Ta2ScYO8 in #3
functional: SevenNet-0 (machine-learned potential)
formation energy: -3.3 eV per atom

SnSi5C6 in #156
functional: GGA-PBE
formation energy: 0.0 eV per atom

HfInC2 in P2/m
functional: GGA-PBEsol
formation energy: 0.4 eV per atom

ordered In0.5Ga0.5S in #164
functional: PBE+D3
remark: doubtful: it includes the strain energy of another functional's geometry
formation energy: -0.7 eV per atom

CuPt-ordered InAlP2 in R3m
functional: AM05
remark: doubtful: it includes the strain energy of another functional's geometry
formation energy: -0.3 eV per atom

RuIr3O8 in Cmmm
functional: GGA-PBE
remark: doubtful: it includes the strain energy of another functional's geometry
formation energy: -0.9 eV per atom

SnPb3I8 in #10
functional: LDA
remark: doubtful: it includes the strain energy of another functional's geometry
formation energy: -0.9 eV per atom

GeBiInTe4 in #160, two-dimensional (2D) nanosheet, 1-layer
functional: rVV10
formation energy: -0.1 eV per atom

ordered Si0.5Sn0.5 in #51
functional: GGA-PBE
formation energy: 0.2 eV per atom

Be4Mg2PN3 in #8
functional: GGA-PBE
remark: doubtful: it includes the strain energy of another functional's geometry
formation energy: -0.8 eV per atom

γ-Si3N4 in #227
functional: LDA
remark: doubtful: it includes the strain energy of another functional's geometry
formation energy: -1.6 eV per atom
expt.: formation enthalpy -776 kJ/mol (powder, oxide melt drop solution calorimetry)

ordered Zr0.5Ti0.5S2 in #11
functional: PET-OMAD-S (machine-learned potential)
formation energy: -1.4 eV per atom

Al3Cu2 in #164
functional: GGA-PBEsol
formation energy: -0.2 eV per atom

CoLiAs in #129
functional: r²SCAN
formation energy: -0.5 eV per atom

rock-salt CsF in #225
functional: PET-MAD-S 1.6 (machine-learned potential)
formation energy: -2.9 eV per atom
expt.: formation enthalpy -555.1 kJ/mol, or -2.877 eV/atom (298 K)

TaWMo in P3m1
functional: GGA-PBE
formation energy: -0.1 eV per atom